Simulation summary

Calculations on ordered Sc₀.₇₅In₀.₂₅N (P4/mmm, tetragonal) (under uniaxial strain of +2% in the [100] direction) with DFT-PBEsol yield a unit-cell parameter c of 9.034 angstrom, a volumetric mass density of 5.423 g/cm3, an average nearest-neighbor distance of 2.223 angstrom, a minimum first-shell distance around N of 2.184 angstrom, a maximum first-shell N–neighbour separation r_max of 2.333 angstrom and a mean ε_trans of -0.411 %.
With DFT-PBE, we obtain for Co1 Fe1 Ni1 (I4mm, tetragonal) (biaxially strained by -2% in the (100) plane) a unit-cell parameter c of 10.61 angstrom, a volumetric mass density of 8.766 g/cm3, an average nearest-neighbor distance of 2.440 angstrom, a minimum first-shell distance around Fe of 2.440 angstrom, a maximum first-shell Fe–neighbour separation r_max of 2.538 angstrom and a lattice strain perpendicular to the (100) planes of 1.919 %.
With DFT-PBEsol, we obtain for Ba2HgCuO4 (P4/mmm) (+0.8% biaxial strain in the (100) plane) a unit-cell parameter c of 9.703 angstrom, a volumetric mass density of 6.864 g/cm3, an average nearest-neighbor distance of 2.150 angstrom, a minimum first-shell distance around Hg of 1.994 angstrom, a maximum first-shell Hg–neighbour separation r_max of 1.994 angstrom and a lattice strain perpendicular to the (100) planes of -0.509 %. Experimentally, unstrained Ba2HgCuO4 (P4/mmm) has a = 3.878, c = 9.507 Å.
With DFT (LDA), we obtain for Sr2Br3I (P-6m2) (+1.5% biaxial strain in the (10-10) plane) a unit-cell parameter c of 12.09 angstrom, a volumetric mass density of 3.254 g/cm3, an average nearest-neighbor distance of 2.963 angstrom, a minimum first-shell distance around Br of 2.905 angstrom, a maximum first-shell Br–neighbour separation r_max of 2.971 angstrom and a lattice strain perpendicular to the (101̄0) planes of -1.483 %.
With DFT-PBEsol, we obtain for CuPt-ordered In₀.₅Ga₀.₅Sb (biaxially strained by +1% in the (112̄0) plane) a unit-cell parameter c of 22.16 angstrom, a volumetric mass density of 5.554 g/cm3, an average nearest-neighbor distance of 2.705 angstrom, a minimum first-shell distance around Sb of 2.663 angstrom, a maximum first-shell Sb–neighbour separation r_max of 2.838 angstrom and a lattice strain perpendicular to the (112̄0) planes of -0.654 %.
With DFT-PBEsol, we obtain for tetragonal PbTiO₃ (biaxially strained by -1.5% in the (100) plane) a unit-cell parameter c of 4.147 angstrom, a volumetric mass density of 8.118 g/cm3, an average nearest-neighbor distance of 1.996 angstrom, a minimum first-shell distance around Ti of 1.782 angstrom and a maximum first-shell Ti–neighbour separation r_max of 1.984 angstrom. In experiments on unstrained PbTiO3 (P4mm), the density is 7.9 g/cm³ (single crystal). In experiments on unstrained PbTiO3 (tetragonal, P4mm), a = 3.902, c = 4.147 Å.
Calculations on Co2 Ni1 Ru1 Si8 (R3m, rhombohedral) (biaxially strained by -2% in the (101̄0) plane) with DFT-PBE yield a unit-cell parameter c of 37.90 angstrom, a volumetric mass density of 5.242 g/cm3, an average nearest-neighbor distance of 2.299 angstrom, a minimum first-shell distance around Si of 2.241 angstrom, a maximum first-shell Si–neighbour separation r_max of 2.809 angstrom and a lattice strain perpendicular to the (101̄0) planes of 2.352 %.
With DFT-PBE, we obtain for Fe1 O3 Tl1 (R3̄c, rhombohedral) (biaxially strained by -1% in the (101̄0) plane) a unit-cell parameter c of 13.13 angstrom, a volumetric mass density of 9.125 g/cm3, an average nearest-neighbor distance of 2.018 angstrom, a minimum first-shell distance around O of 1.955 angstrom, a maximum first-shell O–neighbour separation r_max of 1.986 angstrom and a lattice strain perpendicular to the (101̄0) planes of 0.844 %.
With DFT-PBE, we obtain for ordered PbZr₀.₅Ti₀.₅O₃ (I4mm, tetragonal) (remark: doubtful) a unit-cell parameter c of 8.660 angstrom.
With DFT-PBE, we obtain for Bi2 O3 (R3̄c, rhombohedral) (remark: doubtful) a unit-cell parameter c of 14.38 angstrom.
With PBE+D3(BJ), we obtain for Sb2Te3 (R-3m) (+4.5% uniaxial strain along [11-20]) a unit-cell parameter c of 29.30 angstrom, a volumetric mass density of 6.524 g/cm3, an average nearest-neighbor distance of 3.032 angstrom, a minimum first-shell distance around Te of 3.001 angstrom, a maximum first-shell Te–neighbour separation r_max of 3.173 angstrom and a mean ε_trans of -1.496 %. Experimentally, unstrained Sb2Te3 (rhombohedral, R-3m) has a density of 6.5 g/cm³. Experimentally, unstrained Sb2Te3 (tetradymite type, R-3m) has a = 4.264, c = 30.453 Å.
Calculations on Co7 Mo3 Ti3 (R3m, rhombohedral) (biaxially strained by -0.75% in the (112̄0) plane) with DFT-PBEsol yield a unit-cell parameter c of 24.84 angstrom, a volumetric mass density of 8.866 g/cm3, an average nearest-neighbor distance of 2.423 angstrom, a minimum first-shell distance around Co of 2.329 angstrom, a maximum first-shell Co–neighbour separation r_max of 2.843 angstrom and a lattice strain perpendicular to the (112̄0) planes of 0.552 %.
Calculations on ilmenite-type ZnGeO₃ (under uniaxial strain of -1% in the [11̄00] direction) with DFT-PBE yield a unit-cell parameter c of 14.11 angstrom, a volumetric mass density of 5.989 g/cm3, an average nearest-neighbor distance of 1.920 angstrom, a minimum first-shell distance around O of 1.892 angstrom, a maximum first-shell O–neighbour separation r_max of 2.029 angstrom and a mean ε_trans of 0.344 %. In the lab, ZnGeO3 (ilmenite type, high-pressure phase, R-3) shows a = 4.957, c = 13.86 Å.
Calculations on ordered Hf₀.₂₅Zr₀.₅Ti₀.₂₅O₂ (I4̄2m, tetragonal) (under uniaxial strain of +3% in the [100] direction) with DFT-r2SCAN yield a unit-cell parameter c of 10.36 angstrom, a volumetric mass density of 6.667 g/cm3, an average nearest-neighbor distance of 1.986 angstrom, a minimum first-shell distance around Zr of 2.058 angstrom, a maximum first-shell Zr–neighbour separation r_max of 2.079 angstrom and a mean ε_trans of -0.715 %.
With PBE+D3(BJ), we obtain for Sr2CuO2Br2 (I4/mmm) (-1.2% biaxial strain in the (100) plane) a unit-cell parameter c of 16.83 angstrom, a volumetric mass density of 5.333 g/cm3, an average nearest-neighbor distance of 2.465 angstrom, a minimum first-shell distance around Sr of 2.593 angstrom, a maximum first-shell Sr–neighbour separation r_max of 2.623 angstrom and a lattice strain perpendicular to the (100) planes of 0.815 %. In experiments on unstrained Sr2CuO2Br2 (I4/mmm), a = 3.991, c = 17.136 Å (single crystal, single-crystal X-ray diffraction).
Calculations on Zr3Si5C8 (P-4) (+1.5% biaxial strain in the (100) plane) with DFT (LDA) yield a unit-cell parameter c of 9.077 angstrom, a volumetric mass density of 4.336 g/cm3, an average nearest-neighbor distance of 1.947 angstrom, a minimum first-shell distance around C of 1.893 angstrom, a maximum first-shell C–neighbour separation r_max of 2.156 angstrom and a lattice strain perpendicular to the (100) planes of -1.754 %.
Calculations on bct Sn (I4/mmm, tetragonal) with DFT-PBEsol (remark: doubtful) yield a unit-cell parameter c of 4.252 angstrom. Experiment gives Sn (I4/mmm) a = 3.182, c = 5.831 Å (diffraction).
Calculations on Hf1 O9 Sr3 Ti2 (P4/mmm, tetragonal) (biaxially strained by +0.5% in the (100) plane) with DFT-r2SCAN yield a unit-cell parameter c of 11.95 angstrom, a volumetric mass density of 5.918 g/cm3, an average nearest-neighbor distance of 2.132 angstrom, a minimum first-shell distance around Hf of 1.992 angstrom, a maximum first-shell Hf–neighbour separation r_max of 2.092 angstrom and a lattice strain perpendicular to the (100) planes of -0.262 %.
With DFT-PBEsol, we obtain for ordered Ta₀.₂₅Nb₀.₇₅N (P6̄m2, hexagonal) (biaxially strained by +1.5% in the (101̄0) plane) a unit-cell parameter c of 11.21 angstrom, a volumetric mass density of 10.05 g/cm3, an average nearest-neighbor distance of 2.196 angstrom, a minimum first-shell distance around N of 2.195 angstrom, a maximum first-shell N–neighbour separation r_max of 2.225 angstrom and a lattice strain perpendicular to the (101̄0) planes of -0.950 %.
Calculations on Au2 Cu1 In3 (P3̄m1, trigonal) with DFT-PBE (remark: doubtful) yield a unit-cell parameter c of 16.46 angstrom.
With PBE+D3(BJ), we obtain for Al1 B3 N4 (P6̄m2, hexagonal) (remark: doubtful) a unit-cell parameter c of 13.41 angstrom.
Calculations on Al2 Bi1 La1 O6 (P4₂/mcm, tetragonal) (under uniaxial strain of +0.5% in the [100] direction) with DFT-PBEsol yield a unit-cell parameter c of 7.604 angstrom, a volumetric mass density of 7.682 g/cm3, an average nearest-neighbor distance of 2.016 angstrom, a minimum first-shell distance around Al of 1.901 angstrom, a maximum first-shell Al–neighbour separation r_max of 1.906 angstrom and a mean ε_trans of -0.117 %.
With DFT-r2SCAN, we obtain for ordered AlP₀.₂As₀.₄Sb₀.₄ (R3m, rhombohedral) (remark: doubtful: two programs disagree under PBEsol) a unit-cell parameter c of 50.70 angstrom.
With DFT-PBEsol, we obtain for Ba2FeNbO6 (P4/mmm) (+2% uniaxial strain along [100]) (remark: not the ground state) a unit-cell parameter c of 8.134 angstrom, a volumetric mass density of 6.568 g/cm3, an average nearest-neighbor distance of 2.133 angstrom, a minimum first-shell distance around Nb of 1.955 angstrom, a maximum first-shell Nb–neighbour separation r_max of 2.033 angstrom and a mean ε_trans of -0.601 %.